{"compound": "In3Al3P4As2", "space_group": "P3m1", "system": "neutral P vacancy (site 2 of 4), 36-atom cell, from the pure elements", "method": "SevenNet-l3i5 (machine-learned potential)", "energy of formation [eV]": 3.46}
{"compound": "(100)-oriented Mn2Fe2Co3 surface", "space_group": "Imm2, #44", "system": "3.6 Å film", "method": "PBEsol", "remark": "doubtful", "calculated VBM–CBM gap [eV]": 0.00}
{"compound": "Mo3ReS5Se3", "space_group": "Cm", "system": "neutral S vacancy (site 5 of 5), 24-atom cell", "method": "MS-PBEl", "average DOS within approximately ±0.4 eV of the Fermi level [states/eV per atom]": 0.362}
{"compound": "Ni3In", "space_group": "P6_3/mmc, #194", "system": "Ta substitutional on In (TaIn), 1 in 6", "method": "r²SCAN", "remark": "doubtful", "net spin magnetic moment per cell [Bohr magnetons]": 1.869}
{"compound": "BaCoGa6", "space_group": "P4/mmm, #123", "system": "Ru substitutional on Co (RuCo), 1 in 4", "method": "r²SCAN", "average DOS within approximately ±0.4 eV of the Fermi level [states/eV per atom]": 0.479}
{"compound": "(111)-oriented Cs2ThI6 surface", "space_group": "Fm-3m, #225", "system": "20.6 Å film", "method": "HSE06", "γ_surf [J/m^2]": 0.03}
{"compound": "LuRe2", "space_group": "P63/mmc", "method": "HSEsol", "calculated VBM–CBM gap [eV]": 0.00}
{"compound": "Cs2NaCrF6", "space_group": "Fm-3m, #225", "measured": "Cs2NaCrF6 (R-3m): volume 17.06 Å³/atom (diffraction)", "method": "r2SCAN+rVV10", "mean atomic volume [Å3/atom]": 15.9}
{"compound": "Ti4AlSiN2", "space_group": "P-6m2", "system": "(11-20) surface, 4.4 Å film", "method": "r²SCAN", "average nearest-neighbor distance [angstrom]": 2.138, "distance between the top and bottom atomic planes of the slab [angstrom]": 2.912, "closest atom–atom distance [angstrom]": 1.924}
{"compound": "(11-20)-oriented LaMnSbO6 surface", "space_group": "P312, #149", "system": "5.1 Å film", "method": "TASK", "net spin moment [Bohr magnetons per atom]": 0.33}
{"compound": "HfZrS2Se2", "space_group": "Cm", "method": "HSE06+D3", "a-axis lattice constant [angstrom]": 13.88, "lattice constant b [angstrom]": 3.699, "c-axis length [angstrom]": 12.79, "calculated density [g/cc]": 5.567, "average nearest-neighbor distance [angstrom]": 2.578, "angle β between the conventional lattice vectors a and c [degrees]": 116.7}
{"compound": "HfSnPtSe6", "system": "neutral Hf-on-Sn antisite defect (HfSn) in a sheet, 36-atom cell, from the pure elements", "method": "rev-vdW-DF2", "remark": "doubtful: it includes the strain energy of another functional's geometry", "energy of formation [eV]": -3.06}
{"compound": "GeSb2Te4", "space_group": "Pbam, #55", "system": "ultrathin sheet, 1 layer", "method": "r2SCAN+rVV10", "average nearest-neighbor distance [angstrom]": 2.824, "z_max − z_min of the atomic positions [angstrom]": 5.640, "a-axis lattice constant [angstrom]": 4.128, "lattice constant b [angstrom]": 8.032}
{"compound": "SnSeTe", "space_group": "Pnma, #62", "system": "Bi substitutional on Sn (BiSn), 1 in 8", "method": "BEEF-vdW", "average DOS within approximately ±0.4 eV of the Fermi level [states/eV per atom]": 0.289}
{"compound": "CaMgBi", "system": "slab model of the (100) surface, about 9 Å thick (on the ordered crystal's own axes), with La for the outermost Ca", "method": "LDA", "work function φ [eV]": 3.42}
{"compound": "In7GaAs7Sb", "space_group": "Cm, #8", "system": "neutral In-on-As antisite defect (InAs) (site 5 of 5), 32-atom cell", "method": "r²SCAN", "mean outward displacement of first-shell atoms from the defect site [angstrom]": 0.122, "largest displacement magnitude among host-lattice atoms [angstrom]": 0.260}